| compound | symmetry | case | method | remark | result | experimental value |
|---|---|---|---|---|---|---|
| CaPtGe | Imm2 | (100) facet, 6.5 Å film | DFT (PBEsol) | - | surface energy 1.20 J/m2 | - |
| HfNi₈ | I4/mmm | (100) facet, 7.6 Å film | vdW-DF-C09 | - | work function 4.39 eV | - |
| MgSc2Ni | P4/mmm | - | DFT (PBEsol) | - | bulk modulus 65 GPa | - |
| LaCo₂AsN | Cmcm | - | hybrid DFT (HSE06) | - | largest spin moment on one atom 1.860 μB | - |
| Sr₂CuP₂O₈ | C2/m | neutral oxygen vacancy (VO) (site 1 of 3), 26-atom cell, from the pure elements | r2SCAN+D3(BJ) | not the ground state; doubtful: it includes the strain energy of another functional's geometry | defect formation energy 4.93 eV | - |
| Fe₆PtPdNi₂ | P4mm | chromium incorporated on the iron sublattice (CrFe) (site 3 of 6), 16.7% Cr | MVS | - | density of states within about 0.4 eV of the Fermi level 0.780 states/eV per atom; spin polarisation near the Fermi level -24.94 %; net spin moment of the cell 19.7 μB; largest spin moment on one atom 3.107 μB | - |
| PdAsS | P213 | (001) surface, 8.9 Å film | r2SCAN+SOC | - | density of states within about 0.2 eV of the Fermi level 0.440 states/eV per atom | - |
| CaMgScIn | F4̄3m | - | rev-vdW-DF2 | - | density of states within about 0.4 eV of the Fermi level 0.688 states/eV per atom | - |
| Sr3AuSn3 | P-1 | neutral Sn vacancy (next to 1 Au and 1 Sn), 28-atom cell, from the pure elements | DFT (r2SCAN) | - | defect formation energy 1.99 eV | - |
| Ta₅Nb₂C₇ | R3̄m | - | DFT (r2SCAN) | - | density of states within about 0.4 eV of the Fermi level 0.311 states/eV per atom | - |
| wolframite-type MgMoO₄ | - | - | DFT (PBEsol) | - | volume 10.9 Å³/atom | MgMoO4 (C2/m): volume 13.23 Å³/atom (293 K, diffraction) |
| TiV₂NiSi₂ | R3̄m | (112̄0) facet, 3.7 Å film | DFT (r2SCAN) | - | work function 5.02 eV | - |
| Pd2AuCu2 | C2/m | (001) surface, 8.6 Å film | r2SCAN+SOC | - | work function 4.60 eV | - |
| L12 Fe3Pt | Pm-3m | - | vdW-DF2 | - | density of states within about 0.4 eV of the Fermi level 1.085 states/eV per atom; spin polarisation near the Fermi level -45.31 %; largest spin moment on one atom 2.620 μB | ordered moment 2.7 μB (ordered fcc, for Fe) |
| Mg₃Au₂In | Pmc2₁ | (110) facet, 7.9 Å film | DFT (PBEsol) | - | calculated band gap 0.00 eV | - |
| Y₄RhNi | C2/c | (001) facet, 7.6 Å film | DFT (PBEsol) | - | work function 3.32 eV | - |
| La₅P₄S | I4/mmm | (100) facet, 8.4 Å film | r2SCAN+SOC | doubtful | density of states within about 0.2 eV of the Fermi level 0.344 states/eV per atom | - |
| MnFeRh₄Al₂ | P4/mmm | - | DFT (r2SCAN) | - | lattice constant a 4.235 Å; lattice constant c 5.991 Å | - |
| ordered Hf₁.₅Zr₀.₅CN | C2/m | neutral hafnium vacancy (VHf) (next to 3 C and 3 N), 32-atom cell, from the pure elements | DFT (r2SCAN) | - | defect formation energy 4.91 eV | - |
| YSc₂Ni₃ | P4/mmm | (110) facet, 9.0 Å film | HSE12s | - | density of states within about 0.2 eV of the Fermi level 0.478 states/eV per atom | - |
| ordered In₀.₂₅Al₀.₇₅As₀.₂₅Sb₀.₇₅ | Cm | - | hybrid DFT (HSE06) | - | volume 28.9 Å³/atom | - |
| K₄Ag₂SbBi | Amm2 | neutral silver vacancy (VAg), 32-atom cell | DFT (r2SCAN) | - | mean outward shift of the defect site's first shell of neighbours 0.082 Å; largest shift of a host atom 0.176 Å | - |
| SrPtIn | Pnma | (010) facet, 6.8 Å film | DFT (r2SCAN) | - | work function 3.09 eV | - |
| KIrS₂ | P3̄m1 | - | PET-MAD-S 1.6 (machine-learned potential) | - | bulk modulus 69 GPa | - |
| Ga2TeSe | P63mc | sheet, 1 layer | DFT (r2SCAN) | doubtful | electron affinity 4.01 eV | - |
| Sn₈Si₇C | Cm | - | DFT (PBEsol) | - | lattice constant a 7.195 Å; lattice constant b 4.152 Å; lattice constant c 27.46 Å | - |
| Mg₄Bi₃ | I4̄3d | neutral bismuth-on-magnesium antisite defect (BiMg), 28-atom cell | MGGAC | - | density of states within about 0.4 eV of the Fermi level 0.455 states/eV per atom | - |
| Sc₃NiZn₂ | P4/mmm | (110) facet, 9.1 Å film | DFT-LDA | doubtful: it includes the strain energy of another functional's geometry | surface energy 1.75 J/m2 | - |
| RbCu₂I₃ | Pnma | strontium incorporated on the rubidium sublattice (SrRb), 1 in 8 | DFT (r2SCAN) | - | calculated widest gap near the Fermi level 2.382 eV; calculated gap between filled and empty levels 0.000 eV | - |
| MnFeIr4Ga8 | C2/m | - | HISS | - | net moment 0.44 μB/atom | - |
| Ni₅GaSe₂ | I4/mmm | sheet, 2 layers | vdW-DF-cx | - | calculated band gap 0.00 eV | - |
| Ti₂TaMo₂ | R3̄m | - | hybrid DFT (HSE06) | doubtful: it includes the strain energy of another functional's geometry | energy of formation -0.13 eV/atom | - |